## orthorhombic La2PtSn3 (Imm2)
TM results
remark: doubtful: it includes the strain energy of another functional's geometry
E_form: -0.84 eV/atom

## orthorhombic K2Te2Zn (Ibam)
DD-RSH-CAM results
theoretical smallest direct gap: 3.661 eV
expt.: band gap 3.0 eV (powder, optical)

## monoclinic CdHg3SSeTe2 (Cm)
PBE0 results
theoretical energy gap: 0.85 eV

## wurtzite ZnO (P63mc), -1% uniaxial strain along [11-20]
Tersoff (force field) results
volume: 11.7 Å^3/atom
expt.: unstrained ZnO (P63mc): volume 11.90 Å³/atom (298 K, diffraction)

## tetragonal In5PdZr (P4/mmm)
LDA results
E_form: -0.33 eV/atom

## rhombohedral Ge3Si2Sn3 (R3m)
r2SCAN results
E_form: 0.15 eV/atom

## cubic Cu4NbRh (F-43m)
PBEsol results
incompressibility: 211 GPa

## cubic Ba2O6PdZr (Fm-3m)
PBEsol results
remark: doubtful
static relative permittivity: 23.9

## orthorhombic AlGaN3Sc (Imm2), biaxial ε∥ = -1%, (001) plane
r2SCAN results
theoretical energy gap: 2.00 eV

## trigonal Cd3Mg3S2Se4 (P-3m1)
ωB97X results
volume: 21.1 Å^3/atom

## orthorhombic Hg3SeTe3Zn (Pmm2)
rev-vdW-DF2 results
remark: without LO-TO splitting
maximum zone-center phonon frequency (no LO-TO splitting): 162 cm^-1

## tetragonal MgMnPt2Sr (I-4m2)
HSE06 results
remark: not the ground state
E_form: -0.79 eV/atom